{"compound": "CoSi2", "space_group": "I4/mmm", "system": "at 4 GPa", "method": "DFT-PBE", "density of states within about 0.2 eV of the Fermi energy [states/eV per atom]": 0.341, "mean Fermi speed [10⁵ m/s]": 5.927, "enthalpy difference with respect to the P3̄m1 structure [meV per atom]": 46.94}
{"compound": "orthorhombic MoSi₆Ta₂", "space_group": "C222", "method": "optB88-vdW", "density of states within about 0.2 eV of the Fermi energy [states/eV per atom]": 0.308}
{"compound": "hexagonal SbTe₂V₂", "space_group": "P6₃/mmc", "system": "same cell size and shape as Ni₂SbTe₂", "method": "DFT (r2SCAN)", "density of states within about 0.2 eV of the Fermi energy [states/eV per atom]": 0.899, "spin polarization near E_F [%]": 83.10, "max. atomic spin moment m_s [Bohr magnetons]": 1.770}
{"compound": "gamma-N₃Nb₄", "system": "(110) biaxial strain, ε_∥ = +1.5%, ε_⊥ = 0", "method": "PW91", "density of states within about 0.2 eV of the Fermi energy [states/eV per atom]": 0.429}
{"compound": "trigonal Hf₂S₃Se₃Ta", "space_group": "P3m1", "system": "-3.6% (0001) biaxial strain", "method": "DFT (LDA)", "density of states within about 0.2 eV of the Fermi energy [states/eV per atom]": 0.329}
{"compound": "Sr2PbSnO6", "space_group": "P4/mmm", "method": "DFT-PBEsol", "remark": "doubtful", "density of states within about 0.2 eV of the Fermi energy [states/eV per atom]": 0.021}
{"compound": "rhombohedral BiLiS₃", "space_group": "R3̄c", "method": "r2SCAN+D4", "density of states within about 0.2 eV of the Fermi energy [states/eV per atom]": 0.696}
{"compound": "GaTa", "space_group": "Cmmm", "system": "+3% uniaxial strain along [010]", "method": "rSCAN", "density of states within about 0.2 eV of the Fermi energy [states/eV per atom]": 0.417, "mean Fermi speed [10⁵ m/s]": 5.644, "ΔE vs. the undeformed cell [meV per atom]": 6.990, "uniaxial stress (+ tensile, − compressive) [GPa]": 4.518}
{"compound": "trigonal S₂SeTeZr₂", "space_group": "P3m1", "method": "DFT (LDA)", "density of states within about 0.2 eV of the Fermi energy [states/eV per atom]": 0.575}
{"compound": "MnSbO3", "space_group": "R3m", "system": "-3% biaxial strain in the (0001) plane", "method": "revTPSS", "remark": "doubtful", "density of states within about 0.2 eV of the Fermi energy [states/eV per atom]": 0.129, "spin polarization near E_F [%]": 99.83}
{"compound": "δ-TiH2", "space_group": "Fm-3m", "system": "-2.4% uniaxial strain along [111]", "method": "WC", "density of states within about 0.2 eV of the Fermi energy [states/eV per atom]": 0.501, "mean Fermi speed [10⁵ m/s]": 2.081}
{"compound": "tetragonal As₅Ta₃", "space_group": "P4/mmm", "method": "DFT-PBEsol", "density of states within about 0.2 eV of the Fermi energy [states/eV per atom]": 0.689}
{"compound": "monoclinic CTaW", "space_group": "C2/m", "system": "(001) biaxial strain, ε_∥ = -3.6%, ε_⊥ = 0", "method": "DFT-PBE", "density of states within about 0.2 eV of the Fermi energy [states/eV per atom]": 0.340, "ΔE vs. the undeformed cell [meV per atom]": 87.39, "mean in-plane stress (negative in compression) [GPa]": -31.58}
{"compound": "hexagonal MoN₂Nb", "space_group": "P6̄m2", "system": "[0001]–[112̄0] shear strain: +3.38%", "method": "DFT-PBE", "density of states within about 0.2 eV of the Fermi energy [states/eV per atom]": 0.441, "mean Fermi speed [10⁵ m/s]": 3.980, "ΔE vs. the undeformed cell [meV per atom]": 3.547, "shear stress τ [GPa]": 3.402}
{"compound": "VGa3", "space_group": "Pm-3n", "method": "DFT-PBEsol", "remark": "not the ground state; doubtful", "density of states within about 0.2 eV of the Fermi energy [states/eV per atom]": 1.038, "spin polarization near E_F [%]": 33.40, "max. atomic spin moment m_s [Bohr magnetons]": 1.830}
{"compound": "rock-salt NTi", "method": "DFT (LDA)", "density of states within about 0.2 eV of the Fermi energy [states/eV per atom]": 0.406, "mean Fermi speed [10⁵ m/s]": 7.269}
{"compound": "cubic CaFe₄Sc", "space_group": "F4̄3m", "method": "DFT-PBEsol", "density of states within about 0.2 eV of the Fermi energy [states/eV per atom]": 0.858, "spin polarization near E_F [%]": -20.70, "max. atomic spin moment m_s [Bohr magnetons]": 1.593}
{"compound": "rhombohedral CaLi₄MgSi₂", "space_group": "R3m", "system": "+1% (0001) biaxial strain", "method": "DFT-PBEsol", "density of states within about 0.2 eV of the Fermi energy [states/eV per atom]": 0.105, "ΔE vs. the undeformed cell [meV per atom]": 0.066, "mean in-plane stress (negative in compression) [GPa]": -0.042}
{"compound": "orthorhombic CoFeNiPd", "space_group": "Pmmm", "method": "DFT-PBE", "density of states within about 0.2 eV of the Fermi energy [states/eV per atom]": 0.687, "spin polarization near E_F [%]": -55.20, "max. atomic spin moment m_s [Bohr magnetons]": 2.846}
{"compound": "orthorhombic GePt₂Si", "space_group": "Pmn2₁", "system": "[001]–[100] shear strain: +3.6%", "method": "DFT-PBEsol", "density of states within about 0.2 eV of the Fermi energy [states/eV per atom]": 0.242, "ΔE vs. the undeformed cell [meV per atom]": 5.569, "shear stress τ [GPa]": 3.157}
{"compound": "HfTaNbN3", "space_group": "Imm2", "method": "optB88-vdW", "density of states within about 0.2 eV of the Fermi energy [states/eV per atom]": 0.325}
{"compound": "trigonal Li₂O₂Ta", "space_group": "P3̄m1", "method": "vdW-DF-cx", "density of states within about 0.2 eV of the Fermi energy [states/eV per atom]": 0.178}
{"compound": "TiV2", "space_group": "Fd-3m", "system": "+1.5% uniaxial strain along [111]", "method": "DFT-PBEsol", "density of states within about 0.2 eV of the Fermi energy [states/eV per atom]": 2.547, "ΔE vs. the undeformed cell [meV per atom]": -0.198, "uniaxial stress (+ tensile, − compressive) [GPa]": -0.102}
{"compound": "tetragonal CoFe₂Pd", "space_group": "I4/mmm", "method": "DFT-PBE", "density of states within about 0.2 eV of the Fermi energy [states/eV per atom]": 0.946, "mean Fermi speed [10⁵ m/s]": 3.214, "spin polarization near E_F [%]": -68.08, "max. atomic spin moment m_s [Bohr magnetons]": 2.812}
{"compound": "rhombohedral AuCu₆", "space_group": "R3̄m", "system": "-1% strain applied along the [0001] axis", "method": "DFT (LDA)", "density of states within about 0.2 eV of the Fermi energy [states/eV per atom]": 0.297}
{"compound": "hexagonal HINi", "space_group": "P6₃/mmc", "method": "DFT-PBE", "remark": "doubtful", "density of states within about 0.2 eV of the Fermi energy [states/eV per atom]": 0.476}
{"compound": "rhombohedral CGe₂Pb", "space_group": "R3m", "system": "-1.6% (112̄0) biaxial strain", "method": "DFT (LDA)", "density of states within about 0.2 eV of the Fermi energy [states/eV per atom]": 0.048, "ΔE vs. the undeformed cell [meV per atom]": 6.283, "mean in-plane stress (negative in compression) [GPa]": -3.352}
{"compound": "hexagonal CrGe₃La", "space_group": "P6₃/mmc", "system": "-1.5% strain applied along the [112̄0] axis", "method": "DFT (r2SCAN)", "density of states within about 0.2 eV of the Fermi energy [states/eV per atom]": 0.393, "spin polarization near E_F [%]": 33.16, "max. atomic spin moment m_s [Bohr magnetons]": 2.363, "measured": "unstrained CrGe3La (hexagonal BaNiO3-type, P63/mmc): ordered moment 1.22 μB (for Cr, neutron diffraction)"}
{"compound": "hexagonal ReS₂Te₂Zr", "space_group": "P6̄m2", "system": "at 0.5 GPa", "method": "DFT (LDA)", "density of states within about 0.2 eV of the Fermi energy [states/eV per atom]": 0.964}
{"compound": "tetragonal AgIn", "space_group": "P4/mmm", "method": "DFT (r2SCAN)", "density of states within about 0.2 eV of the Fermi energy [states/eV per atom]": 0.316, "mean Fermi speed [10⁵ m/s]": 12.44}
{"compound": "rhombohedral As₂GePb", "space_group": "R3m", "method": "rSCAN", "density of states within about 0.2 eV of the Fermi energy [states/eV per atom]": 0.099}
{"compound": "orthorhombic GeHfSiTi", "space_group": "Pmm2", "system": "at 4 GPa", "method": "DFT-PBEsol", "density of states within about 0.2 eV of the Fermi energy [states/eV per atom]": 0.524}